First-principles data

Q: What does TASK give for delafossite ScCuO<sub>2</sub> (#166) ((11-20) in-plane biaxial strain of +1.5%)?
A: The computed band gap is 2.89 eV.
In experiments on unstrained ScCuO2 (3-layer polytype, R-3m), the optical gap is 3.88 eV (powder, UV-vis absorption spectra).

Task: estimate the MS-PBEl result for Ba<sub>3</sub>Cr<sub>2</sub>O<sub>8</sub> (#166) ((10-10) in-plane biaxial strain of +1.5%) (remark: doubtful: the cells may differ in a second way, such as a distortion that only some of them made, so their differences needn't come from the stated change).
Answer: largest spin moment on one atom 0.896 μB

Task: estimate the DFT (LDA) result for FeNiAl<sub>2</sub> (#123).
Answer: density of states within about 0.2 eV of the Fermi level 0.577 states/eV per atom and mean Fermi velocity 3.099 10⁵ m/s

Q: What does DD-r2SCANH give for Cs<sub>2</sub>RbAsF<sub>6</sub> (#225) ((110) in-plane biaxial strain of +2.4%)?
A: The computed band gap is 7.97 eV.